First-principles data

formula  space group  system  functional  remark  top optical phonon [cm⁻¹]  measured
InB3As4  P-43m  -  LDA  without LO-TO splitting  609  -
Co2FeCd  Fm-3m  -  SevenNet-0 (machine-learned potential)  without LO-TO splitting  205  -
B6P  R-3m  at 3 GPa  PBE  without LO-TO splitting  1061  -
α-zirconium  -  -  LDA  without LO-TO splitting  170  -
Sr3ZrTi2O9  P4/mmm  -  PBEsol  without LO-TO splitting  783  -
HfSnO4  Cmmm  +1.2% uniaxial strain parallel to [001]  PET-MAD-S 1.6+D3(BJ) (machine-learned potential)  without LO-TO splitting  784  -
trigonal selenium  -  +3% isotropic strain within the (0001) plane  LDA  doubtful: it relaxed to a cell whose proportions differ from the given one's by over 8%; without LO-TO splitting  204  unstrained Se (trigonal, P3121): highest zone-centre phonon 237 cm⁻¹ (A1 Raman)
bismuth monotelluride  Fm-3m  +1.5% (110) biaxial strain, out-of-plane dimension fixed  PET-OMAD-S (machine-learned potential)  without LO-TO splitting  100  BiTe (P-3m1): highest zone-centre phonon 128 cm⁻¹ (film, Raman at room temperature)
HfCo2PtSi4  Pm  -  SevenNet-0 (machine-learned potential)  without LO-TO splitting  410  -
TaTiW2  F-43m  -  SevenNet-0 (machine-learned potential)  without LO-TO splitting  186  -
NiO  Fm-3m  at 10 GPa  rigid-ion Morse (force field)  without LO-TO splitting  409  NiO (Fm-3m): highest zone-centre phonon 399 cm⁻¹ (at room temperature, by infrared reflectivity, on a single crystal)
Li3Pb  Fm-3m  -  PBEsol  without LO-TO splitting  345  -
3C-SiC  F-43m  -  RPBE  without LO-TO splitting  768  highest zone-centre phonon 797.5 cm⁻¹ (3C (zinc blende), 292 K, FTIR reflectance)
SnGeSi6  R3m  at p = 3 GPa  r²SCAN  without LO-TO splitting  501  -
WMoO6  Pmma  -  MACE-MPA-0 (machine-learned potential)  without LO-TO splitting  960  -
YSn3  Fm-3m  on the lattice of YCd3  rev-vdW-DF2  without LO-TO splitting  153  -
LuYTa2O8  P2  -  SevenNet-l3i5 (machine-learned potential)  without LO-TO splitting  792  -
Co2GaAl  P4/mmm  -1% isotropic strain within the (110) plane  PET-MAD-S 1.6 (machine-learned potential)  without LO-TO splitting  398  -
CsCl-type MgTl  -  +1.5% isotropic strain within the (001) plane  PET-MAD-S 1.6 (machine-learned potential)  without LO-TO splitting  147  -
TaVN2  P-6m2  -  PBEsol  without LO-TO splitting  652  -
BiSbTe3  R3m  -  MACE-MPA-0+D3(BJ) (machine-learned potential)  without LO-TO splitting  170  BiSbTe3 (alloy, R-3m): highest zone-centre phonon 155.5 cm⁻¹ (Raman)
RbYOTe  Pmm2  -2.25% (001) biaxial strain, out-of-plane dimension fixed  PBEsol  without LO-TO splitting  423  -
CdHgTe2  R3m  -  PBE  without LO-TO splitting  132  -
InNO4  P3221  -  SevenNet-l3i5 (machine-learned potential)  without LO-TO splitting  1047  -
BeZnS2  P-6m2  -  MACE-MPA-0 (machine-learned potential)  without LO-TO splitting  432  -
InGaSb2  P3m1  -  PET-OMat-S+D3(BJ) (machine-learned potential)  without LO-TO splitting  200  -
δ′-niobium nitride  -  -  MACE-MPA-0 (machine-learned potential)  without LO-TO splitting  613  -
GaAlAsSb  P3m1  -  LDA  without LO-TO splitting  329  -
hafnium nitride  Fm-3m  in the unit cell of TiN  PBE  without LO-TO splitting  687  -
Mn3Pd3AsP2  P-6  -  PET-OMat-S (machine-learned potential)  without LO-TO splitting  319  -
AsSbSeTe2  -  2D slab, +1.5% equibiaxial in-plane strain  MACE-MPA-0 (machine-learned potential)  without LO-TO splitting  199  -
TaTiSi2  Cmmm  +1.6% isotropic strain within the (010) plane  PBE  without LO-TO splitting  342  -